| formula | space group | case | functional | remark | result | lab value |
|---|---|---|---|---|---|---|
| GeSb2Se2Te2 | R3m | two-dimensional structure, 1L nanosheet | HSE06 | doubtful | electron affinity χ 5.00 eV | - |
| In2Al3P2As3 | R3m | - | PBE | - | a-axis length 4.112 angstrom; unit-cell edge length c 50.48 angstrom; volumetric mass density 4.025 g/cm3; average nearest-neighbor distance ⟨dNN⟩ 2.475 angstrom; shortest interatomic distance d_min 2.372 angstrom | - |
| Ge3Si3N8 | R3 | C_N (next to 3 Ge), 1/16 substitution | PBEsol | - | a-axis length 9.451 angstrom; unit-cell edge length c 5.721 angstrom; average distance from the dopant site to its 3 nearest neighbors 1.863 angstrom; change in average atomic volume 1.062 % | - |
| WMoSi4 | - | (100) surface slab, film thickness ca. 8 Å, Miller indices {001} in the underlying tetragonal lattice, As substitution at the outermost Si positions | LDA (VWN) | - | density of states within about 0.2 eV of the Fermi energy 0.718 states/eV per atom | - |
| B3 AlAs | - | - | PBE | - | average volume per atom 23.5 Å³ per atom | volume 22.67 Å³/atom (diffraction) |
| ZrTiGe2Si2 | C2 | As substituting for Si (14-fold site), 1 in 12 | PBEsol | - | density of states within about 0.4 eV of the Fermi energy 0.329 states/eV per atom | - |
| (11-20) Al5AsSb4 surface | R3m | film thickness 6.4 Å | PBEsol | - | surface formation energy 0.66 J/m^2 | - |
| AuCuIn | Cmcm | - | SevenNet-l3i5 (machine-learned potential) | - | average volume per atom 17.5 Å³ per atom | - |
| (1 0 0) In3Al2As2Sb3 surface | Imm2 | film thickness 6.7 Å | SevenNet-l3i5 (machine-learned potential) | - | surface formation energy 0.41 J/m^2 | - |
| Mo2GaC MAX phase | - | neutral v_Mo, 32-atom cell, μi = μi(pure element) | LDA | doubtful: it includes the strain energy of another functional's geometry | defect formation energy 1.67 eV | - |
| BaCaSr2Zr4O12 | Imm2 | - | PBEsol | - | volumetric mass density 5.293 g/cm3; average nearest-neighbor distance ⟨dNN⟩ 2.141 angstrom; a-axis length 5.831 angstrom; b-axis length 16.50 angstrom; unit-cell edge length c 5.932 angstrom; mean bond length at the Ba site for 12-fold coordination 2.951 angstrom | - |
| InGaSe2 | R3m | - | PET-MAD-S 1.6+D3(BJ) (machine-learned potential) | without LO-TO splitting | highest-frequency Γ mode without LO–TO splitting 268 cm⁻¹ | - |
| TiMoAg2Al4 | P4/mmm | Ta_Mo, 1/4 substitution | PBE | doubtful: it includes the strain energy of another functional's geometry | substitution energy E_sub 0.34 eV | - |
| (0001) Mo2P2O surface | R-3m | film thickness 18.6 Å | LDA | - | density of states within about 0.2 eV of the Fermi energy 0.764 states/eV per atom | - |
| Pd4SiGe3 | R3 | - | PBE | - | average volume per atom 15.8 Å³ per atom | - |
| (0 0 1) LiNbO3 surface | C2/c | film thickness 9.8 Å | HSEsol | - | calculated band gap 4.15 eV | bulk LiNbO3 (phase not stated): band gap 4.19 eV (6 K, indirect, optical absorption) |
| (1 1 0) α-ZnCl2 surface | - | film thickness 5.8 Å | PBEsol | - | IP 7.31 eV | - |
| PtAuSnGe7 | P1 | - | PBEsol | doubtful | density of states within about 0.4 eV of the Fermi energy 0.358 states/eV per atom | - |
| IrPt | R-3m | neutral Pt vacancy, 32-atom cell | r2SCAN | - | density of states within about 0.4 eV of the Fermi energy 1.228 states/eV per atom | - |
| CrSBr | Pmmn | - | rev-vdW-DF2 | - | enthalpy of formation -0.90 eV/atom | - |
| MoVS4 | P-6m2 | Nb substituting for Mo, 1 in 4 | PBE+D3(BJ) | - | a-axis length 3.169 angstrom; unit-cell edge length c 11.71 angstrom; average distance from the dopant site to its 6 nearest neighbors 2.431 angstrom; change in average atomic volume 0.781 % | - |
| (1 1 0) rock-salt SrO surface | - | film thickness 9.1 Å | PET-MAD-S 1.6+D3(BJ) (machine-learned potential) | - | surface formation energy 1.56 J/m^2 | - |
| GaB6As | C2 | neutral v_B (site 12 of 12), 32-atom host supercell | PBE+D3(BJ) | - | density of states within about 0.4 eV of the Fermi energy 0.104 states/eV per atom | - |
| Ga8Se5TeS2 | - | two-dimensional structure | PBEsol | doubtful | IP 5.50 eV | - |
| Li2AuGa | F-43m | Pb_Ga, 25% Pb doping | PBEsol | - | density of states within about 0.4 eV of the Fermi energy 0.273 states/eV per atom | - |
| In4P3N | P-43m | - | LDA | doubtful | density of states within about 0.4 eV of the Fermi energy 0.073 states/eV per atom | - |
| TaNbTiSi6 | P2 | Ge_Si (next to 1 Nb, 5 Si, 1 Ta and 3 Ti), 1/24 substitution | PBE | - | density of states within about 0.4 eV of the Fermi energy 0.288 states/eV per atom | - |
| Ge2SnN4 | R3m | - | PBEsol | - | Hill shear modulus 125.1 GPa; modulus of elasticity (Hill average) 312.0 GPa; C11 399.4 GPa; C12 125.1 GPa; C13 92.40 GPa; C33 430.8 GPa | - |
| ZrTi3Si8 | Amm2 | Ge_Si (next to 2 Si and 4 Ti), 12.5% Ge doping | optB88-vdW | - | density of states within about 0.4 eV of the Fermi energy 0.302 states/eV per atom | - |
| rock-salt CsF | Fm-3m | (110) surface, 17.1 Å film | r2SCAN | - | IP 5.46 eV | - |
| BTaO4 | I41/amd | - | r2SCAN | - | average volume per atom 8.8 Å³ per atom | volume 8.82 Å³/atom (diffraction) |
| (11-20) β-NaS surface | - | film thickness 8.9 Å | PBEsol | - | IP 3.98 eV | - |